{"compound": "GaAlN2", "space_group": "Pna21", "method": "r²SCAN", "ε_∞ (r2SCAN)": 4.75, "measured": "Al0.5Ga0.5N (alloy, P63mc): electronic permittivity = 4.4 (film, in the basal plane, infrared ellipsometry)"}
{"compound": "monoclinic AsSe2", "space_group": "C2", "method": "r²SCAN", "ε_∞ (r2SCAN)": 7.93}
{"compound": "Si3As4", "space_group": "P-43m", "method": "r²SCAN", "ε_∞ (r2SCAN)": 13.39}
{"compound": "orthorhombic AgZnGaTe3", "space_group": "C2221", "method": "r²SCAN", "ε_∞ (r2SCAN)": 9.32}
{"compound": "rhombohedral AlGeSe", "space_group": "R-3m", "method": "r²SCAN", "ε_∞ (r2SCAN)": 7.56}
{"compound": "rhombohedral TeS2", "space_group": "R-3m", "method": "r²SCAN", "ε_∞ (r2SCAN)": 14.12}
{"compound": "rhombohedral NaLu2F7", "space_group": "R-3m", "method": "r²SCAN", "ε_∞ (r2SCAN)": 2.23}
{"compound": "niningerite (MgS)", "method": "r²SCAN", "ε_∞ (r2SCAN)": 4.90, "measured": "electronic permittivity = 5.1 (rock salt)"}
{"compound": "As4Se5", "space_group": "P21", "method": "r²SCAN", "ε_∞ (r2SCAN)": 7.50}
{"compound": "cubic MgZn3O4", "space_group": "Pm-3m", "method": "r²SCAN", "ε_∞ (r2SCAN)": 4.30}
{"compound": "cubic K2ZrTeO6", "space_group": "Fm-3m", "method": "r²SCAN", "ε_∞ (r2SCAN)": 3.94}
{"compound": "triclinic CeHf3O8", "space_group": "P1", "method": "r²SCAN", "ε_∞ (r2SCAN)": 5.36}
{"compound": "Ruddlesden–Popper Sr3Sn2O7", "space_group": "Cmc21", "method": "r²SCAN", "ε_∞ (r2SCAN)": 3.76}
{"compound": "rhombohedral HgZnS2", "space_group": "R3m", "method": "r²SCAN", "ε_∞ (r2SCAN)": 7.16}
{"compound": "PtIn6Ga2O8", "space_group": "Fm-3m", "method": "r²SCAN", "ε_∞ (r2SCAN)": 6.63}
{"compound": "rhombohedral As4S10", "space_group": "R3c", "method": "r²SCAN", "ε_∞ (r2SCAN)": 4.01}
{"compound": "B20 RuGe", "method": "r²SCAN", "ε_∞ (r2SCAN)": 42.95}
{"compound": "monoclinic In2SiTe6", "space_group": "C2/c", "method": "r²SCAN", "ε_∞ (r2SCAN)": 10.40}
{"compound": "monoclinic Mg2CdS3", "space_group": "Cc", "method": "r²SCAN", "ε_∞ (r2SCAN)": 4.25}
{"compound": "cubic MgHg3Te4", "space_group": "P-43m", "method": "r²SCAN", "ε_∞ (r2SCAN)": 10.70}
{"compound": "monoclinic Mg6SeS5", "space_group": "C2/m", "method": "r²SCAN", "ε_∞ (r2SCAN)": 5.04}
{"compound": "orthorhombic AgMgGaTe3", "space_group": "C2221", "method": "r²SCAN", "ε_∞ (r2SCAN)": 7.63}
{"compound": "cubic BiRhTe", "space_group": "P213", "method": "r²SCAN", "ε_∞ (r2SCAN)": 31.89}
{"compound": "Ga2AlAsTe3", "space_group": "Cm", "method": "r²SCAN", "ε_∞ (r2SCAN)": 9.68}
{"compound": "monoclinic Sr3Be2O5", "space_group": "P21/c", "method": "r²SCAN", "ε_∞ (r2SCAN)": 3.18}
{"compound": "tetragonal Ca4Te3Se", "space_group": "P-4m2", "method": "r²SCAN", "ε_∞ (r2SCAN)": 4.81}
{"compound": "ZrGeTe4", "space_group": "Cmc21", "method": "r²SCAN", "ε_∞ (r2SCAN)": 13.50}
{"compound": "tetragonal Y2O2Se", "space_group": "I4/mmm", "method": "r²SCAN", "ε_∞ (r2SCAN)": 5.53}
{"compound": "monoclinic Cu2SiS3", "method": "r²SCAN", "ε_∞ (r2SCAN)": 7.91}
{"compound": "defect chalcopyrite ZnGa2S4", "method": "r²SCAN", "ε_∞ (r2SCAN)": 5.51}
{"compound": "monoclinic Li2GeS3", "space_group": "Cc", "method": "r²SCAN", "ε_∞ (r2SCAN)": 4.41}
{"compound": "tetragonal Ti3GeO8", "space_group": "I-42m", "method": "r²SCAN", "ε_∞ (r2SCAN)": 6.58}